Simulation summary

formula; symmetry; system; functional; remark; result; experiment
trigonal ordered MoS1.25Se0.75; P3m1, no. 156; +1.2% biaxial strain in the (0001) plane; GFN1-xTB (tight binding); doubtful: it relaxed to a cell whose proportions differ from the given one's by over 8%; calculated E_g (direct) 0.471 eV; -
IrCo3Si4; R3; -1% uniaxial strain along [0001]; SevenNet-0 (machine-learned potential); without LO-TO splitting; maximum zone-center phonon frequency (no LO-TO splitting) 411 cm^-1; -
rhombohedral ordered Ge0.2Si0.8; R3m, no. 160; +1.5% biaxial strain in the (0001) plane, other dimensions held; DFT-PBE; -; effective mass of electrons 0.27 m_e; -
Ti2Ag; I4/mmm; -1.5% uniaxial strain along [110]; PW91; -; "near-Fermi-level density of states (DOS, window half-width ≈ 0.2 eV) 0.766 states/eV per atom; average v_F 3.214 10⁵ m/s"; -
cubic RuSe2; -; -; PBE+D3(BJ); -; "a-axis length 5.937 Å; density 8.219 g/cm³; mean nearest-neighbor separation 2.469 Å; shortest interatomic distance involving Ru 2.469 Å"; a = 5.93 Å (C2 (pyrite type), diffraction), density = 8.25 g/cm³ (pyrite)
orthorhombic Sn4C3Ge; Amm2, no. 38; -; PET-MAD-S 1.6 (machine-learned potential); -; mean atomic volume 19 Å^3/atom; -
tetragonal PbAl2SnO6; I-42m, no. 121; -; HSE06@PBE; -; calculated band gap E_g 1.4 eV; -
monoclinic ordered W0.5Mo0.5Se1.75Te0.25; Pm, no. 6; +2% biaxial strain in the (001) plane; DFT (LDA); -; calculated E_g (direct) 0.915 eV; -
Li2CrF6; P42/mnm; -; DFT-PBEsol; -; largest local spin magnetic moment μ_spin 1.917 Bohr magnetons; -
Ir; -; +1.5% biaxial strain in the (111) plane, other dimensions held; DFT-PBE; -; "near-Fermi-level density of states (DOS, window half-width ≈ 0.2 eV) 1.002 states/eV per atom; average v_F 7.379 10⁵ m/s; strain energy 16.32 meV per atom; mean in-plane normal stress in the tension-positive convention 11.61 GPa"; -
rhombohedral CoNiTi2O6; R3, no. 146; +6.75% shear strain between [1-100] and [11-20]; DFT-PBE; -; "mean nearest-neighbor separation 1.910 Å; shortest bond length from Ni to its first coordination sphere 2.026 Å; maximum distance from Ni to its first-shell neighbors 2.131 Å"; -
orthorhombic TaSiCSn; Pmm2, no. 25; -0.5% uniaxial strain along [001]; DFT-PBEsol; doubtful; average v_F 3.081 10⁵ m/s; -
hcp Co; P63/mmc, no. 194; -; AM05; -; lowest zone-centre optic mode frequency (negative when imaginary) 164.7 cm^-1; -
tetragonal HgZnSnS4; I-4, no. 82; -; HSE06@PBE; -; calculated E_g (direct) 2.248 eV; -
ω-Ti; -; at 3 GPa; DFT-PBE; -; product of resistivity and electron mean free path along the c direction 15.59 10⁻¹⁶ Ω m²; -
hexagonal Ba2Ag2CSe; P-6m2, no. 187; -; LDA (VWN); -; calculated band gap E_g 0.0 eV; -
monoclinic PtPdSi2; Pm, no. 6; -; SCAN; -; near-Fermi-level density of states (DOS, window half-width ≈ 0.4 eV) 0.252 states/eV per atom; -
trigonal Zr4Sn2CN; P-3m1, no. 164; -; SCAN; -; near-Fermi-level density of states (DOS, window half-width ≈ 0.2 eV) 0.372 states/eV per atom; -
Sr2GaTaO6; C2/m; -; DFT-PBE; -; calculated band gap E_g 4.1 eV; -
monoclinic InGaAlSb3; Cm, no. 8; started as Cm (form 1); MACE-MPA-0+D3(BJ) (machine-learned potential); -; mean atomic volume 31 Å^3/atom; -
Pb2HfNbO6; P4/mmm; +2.25% biaxial strain in the (100) plane; DFT-PBE; -; mean atomic volume 14 Å^3/atom; -
tetragonal Hf3TiCN3; P4mm, no. 99; -; DFT-PBE; -; mean atomic volume 11 Å^3/atom; -
alpha-Zr; P63/mmc, no. 194; -; DFT (LDA); -; mean atomic volume 22 Å^3/atom; volume = 23.28 Å³/atom (diffraction)
tetragonal Ta3VSe10; P-4, no. 81; -; PET-MAD-S 1.6 (machine-learned potential); -; lowest zone-centre optic mode frequency (negative when imaginary) 44.23 cm^-1; -